r2SCAN gives TaRuNiAl (space group F-43m) an average volume per atom of 14.0 Å3/atom.
PBEsol predicts that monoclinic ZnMg3O4 (space group C2/m) (under an applied pressure of 1.5 GPa) has an average volume per atom of 9.3 Å3/atom.
PET-OMAD-S (machine-learned potential) predicts that cubic magnesium monosulfide (MgS) (space group F-43m) has an average volume per atom of 22.5 Å3/atom. Experimentally, MgS (Fm-3m) has a volume of 17.61 Å³/atom (diffraction).
PBEsol gives rhombohedral PtZrSi2 (space group R-3m) an average volume per atom of 16.1 Å3/atom.
rVV10 predicts that ZrPt2S2Se4 (space group Cm) has an average volume per atom of 22.5 Å3/atom.
r²SCAN+D3(BJ)-ATM gives trigonal Al2CuPt3 (space group P3m1) (+2.4% isotropic strain within the (0001) plane) an average volume per atom of 15.0 Å3/atom.
r2SCAN gives tetragonal NaRbS (space group P4/nmm) (-0.5% uniaxial strain parallel to [001]) an average volume per atom of 27.7 Å3/atom. In experiments on unstrained NaRbS (P4/nmm), the volume is 27.78 Å³/atom (diffraction).
HSE06 predicts that cubic Ba4PoTe3 (space group Pm-3m) has an average volume per atom of 44.3 Å3/atom.
HSE06 predicts that cubic AuCa2As (space group Fm-3m) has an average volume per atom of 23.9 Å3/atom.
PBEsol gives orthorhombic Zn3PbSeTe3 (space group Pmm2) an average volume per atom of 30.3 Å3/atom.
PET-OMat-S (machine-learned potential) gives tetragonal SnSrBa (space group P4/nmm) an average volume per atom of 43.3 Å3/atom.
HSE06 gives monoclinic In3Se2S2 (space group C2/m) (-4.5% isotropic strain within the (001) plane) an average volume per atom of 22.7 Å3/atom.
SevenNet-l3i5 (machine-learned potential) gives orthorhombic strontium dioxide (SrO2) (space group Cmcm) an average volume per atom of 17.6 Å3/atom. When SrO2 (I4/mmm) is measured, the volume is 13.76 Å³/atom (diffraction).
LDA gives orthorhombic IrAsTe (space group Pmn21) an average volume per atom of 20.2 Å3/atom.
PET-OMAD-S (machine-learned potential) gives tetragonal GaPd2MgSr (space group I-4m2) an average volume per atom of 20.4 Å3/atom.
SevenNet-0+D3(BJ) (machine-learned potential) gives alpha-As2Te3 (space group C2/m) an average volume per atom of 27.4 Å3/atom. In experiments on it, the volume is 28.25 Å³/atom (diffraction).
LDA predicts that tetragonal indium metal (In) (space group I4/mmm) has an average volume per atom of 24.9 Å3/atom. Experiment gives it a volume of 26.14 Å³/atom (diffraction).
r²SCAN+D3(BJ) predicts that LuHBrI (space group P63mc) has an average volume per atom of 23.2 Å3/atom.
r2SCAN predicts that In5AlP4As2 (space group P3m1) has an average volume per atom of 25.7 Å3/atom.
HSE06 gives orthorhombic Zr3ScN4 (space group Cmmm) an average volume per atom of 11.7 Å3/atom.
r²SCAN+rVV10 predicts that AlB3N4 (space group Pm) (-0.5% uniaxial strain along [001]) has an average volume per atom of 7.5 Å3/atom.
vdW-DF-cx gives ZnSiAs2 (space group R3m) an average volume per atom of 22.2 Å3/atom.
r2SCAN predicts that rhombohedral Hg3Cd4S6Se (space group R3m) has an average volume per atom of 26.1 Å3/atom.
HSEsol gives orthorhombic GaAu2Y2 (space group Cmmm) an average volume per atom of 21.6 Å3/atom.
PBEsol gives tetragonal PtIr (space group P4/nmm) an average volume per atom of 14.6 Å3/atom.
r2SCAN gives tetragonal ZnFeY2C (space group P4/mmm) (+3.6% uniaxial strain parallel to [110]) an average volume per atom of 18.1 Å3/atom.
PBEsol predicts that monoclinic PbSnHf2O8 (space group C2) has an average volume per atom of 11.6 Å3/atom.
r²SCAN+rVV10 predicts that Cd5S2Se2Te (space group Imm2) has an average volume per atom of 28.1 Å3/atom.
r2SCAN gives tetragonal Bi4Sr3BaCs4 (space group I-42m) (-1.6% isotropic strain within the (001) plane) an average volume per atom of 51.0 Å3/atom.
CHGNet 0.3.0+D3(BJ) (machine-learned potential) gives ScAlN2 (space group R-3m) (at 12 GPa) an average volume per atom of 9.1 Å3/atom.
PBEsol gives tetragonal InAlCu2Nb8 (space group P422) an average volume per atom of 16.9 Å3/atom.
HSE06 predicts that tetragonal ZnK2SiTe4 (space group I-42m) has an average volume per atom of 32.5 Å3/atom.